DFT results

PET-OMAD-S (machine-learned potential) run on K4PI [R-3m, no. 166] (remark: without LO-TO splitting) finished: ω_max(Γ) = 223 cm⁻¹
r²SCAN run on pyrite-type ruthenium disulfide, at p = 3 GPa (remark: without LO-TO splitting) finished: ω_max(Γ) = 441 cm⁻¹
r²SCAN run on nickel selenide (NiSe) [P4_2/mmc, no. 131] (remark: without LO-TO splitting) finished: ω_max(Γ) = 313 cm⁻¹
LDA run on B1 magnesium sulfide, ε_biax = -2% in the (001) plane (remark: without LO-TO splitting) finished: ω_max(Γ) = 301 cm⁻¹; vs expt.: unstrained MgS (Fm-3m): highest zone-centre phonon = 240 cm⁻¹ (infrared spectroscopy)